NiAs-type chromium monotelluride, (11$\bar{2}$0)-oriented surface, 4.0 Å thick
functional: LDA
net magnetic moment μ: 1.81 μB per atom

PdPtSi$_{2}$ (space group P2$_{1}$/m, no. 11)
functional: LDA
mean atomic volume: 14.6 Å3/atom

wurtzite CdO (space group P63mc), under -1% of biaxial strain in the (0001) plane
functional: AM05
calculated largest energy gap near the Fermi level: 0.230 eV
calculated electronic gap between occupied and empty levels: 0.000 eV
experimental value: unstrained CdO (Fm-3m): band gap = 0.84 eV (100 K, thermoreflectance)

β-Sn (space group I41/amd), (110) surface, 16.5 Å film
functional: GGA-PBEsol
vacuum work function: 4.35 eV
experimental value: Sn (I41/amd): work function = 4.38 eV (clean surface in vacuum)

Sn3Si5C4 (space group Pm)
functional: r²SCAN
density of states N(E) averaged over approximately E$_{F}$ ± 0.4 eV: 0.240 states/eV per atom

AlCoCu (space group F$\bar{4}$3m, no. 216), (110)-oriented surface, 5.8 Å thick
functional: GGA-PBE
remark: doubtful
calculated E$_{gap}$: 0.00 eV

PtS (space group P42/mmc), (101) surface, 15.3 Å film
functional: GGA-PBE
surface energy: 0.75 J/m2

ordered FeSe$_{0.5}$Te$_{0.5}$ (space group Pmmn, no. 59)
functional: MACE-MPA-0 (machine-learned potential)
formation energy from the elements: -0.01 eV per atom

Pd2Pt4Ge3 (space group Amm2), (010) surface, 11.6 Å film
functional: GGA-PBE
vacuum work function: 5.01 eV

K$_{4}$P$_{2}$Zn (space group R$\bar{3}$m, no. 166), (11$\bar{2}$0)-oriented surface, 8.5 Å thick
functional: r²SCAN
calculated E$_{gap}$: 0.62 eV

ordered In$_{0.5}$Ga$_{0.5}$AlO$_{3}$ (space group Pm, no. 6)
functional: MACE-MPA-0 (machine-learned potential)
formation energy from the elements: -2.42 eV per atom

2H-germanium, arsenic on a lattice site, substituted fraction x = 1/36
functional: AM05
remark: doubtful: it includes the strain energy of another functional's geometry
ΔE$_{sub}$: 0.45 eV

CaO$_{6}$SnSrTi (space group Pmmm, no. 47)
functional: GGA-PBEsol
mean atomic volume: 12.4 Å3/atom

Au$_{2}$P$_{2}$Pb (space group Cmcm, no. 63)
functional: GGA-PBEsol
density of states N(E) averaged over approximately E$_{F}$ ± 0.4 eV: 0.314 states/eV per atom

η-NRu$_{2}$Zr$_{4}$, neutral zirconium-site vacancy (6-fold site), supercell size: 28 atoms
functional: r²SCAN
mean outward displacement of first-shell atoms from the defect site: -0.145 Å
displacement d$_{max}$ of the most displaced host atom: 0.145 Å

ordered In$_{0.5}$Ga$_{0.5}$P$_{0.5}$As$_{0.5}$ (space group Cm, no. 8), neutral phosphorus on the arsenic site (next to 1 Ga and 3 In), supercell size: 36 atoms
functional: r²SCAN
calculated largest energy gap near the Fermi level: 0.538 eV
calculated electronic gap between occupied and empty levels: 0.538 eV

AlIn2GaAs2P2 (space group Cmm2)
functional: LDA
remark: doubtful: it includes the strain energy of another functional's geometry
mixing enthalpy with respect to P$\bar{4}$2m AlIn$_{2}$GaAs$_{4}$ and P$\bar{4}$2m AlIn$_{2}$GaP$_{4}$: 5.902 meV atom⁻¹

Pd3Pt3SiGe2 (space group Pm)
functional: PET-OMat-S (machine-learned potential)
bulk modulus B$_{0}$: 162 GPa

orthorhombic copper diselenide, indium-for-copper substitution, substituted fraction x = 1/8
functional: GGA-PBEsol
density of states N(E) averaged over approximately E$_{F}$ ± 0.4 eV: 0.415 states/eV per atom

NbSe$_{4}$W (space group P$\bar{6}$m2, no. 187), neutral niobium-site vacancy, supercell size: 24 atoms
functional: r²SCAN+D3(BJ)
density of states N(E) averaged over approximately E$_{F}$ ± 0.4 eV: 0.260 states/eV per atom

magnesium silicon nitride (MgSiN$_{2}$) (space group P3m1, no. 156)
functional: GGA-PBEsol
highest Γ-point phonon frequency of the simulation cell: 1039 cm-1

anatase titanium dioxide
functional: rigid-ion Morse (force field)
bulk modulus B$_{0}$: 189 GPa
experimental value: bulk modulus = 183 GPa (anatase)

NiZn, (110) thin film, around 12 angstroms thick, outermost zinc swapped out for silver
functional: LDA
vacuum work function: 4.91 eV

indium oxide (In$_{2}$O$_{3}$) (space group C2/m, no. 12), (100)-oriented surface, 11.6 Å thick
functional: r²SCAN+D3(BJ)
remark: doubtful: it includes the strain energy of another functional's geometry
surface energy: 1.14 J/m2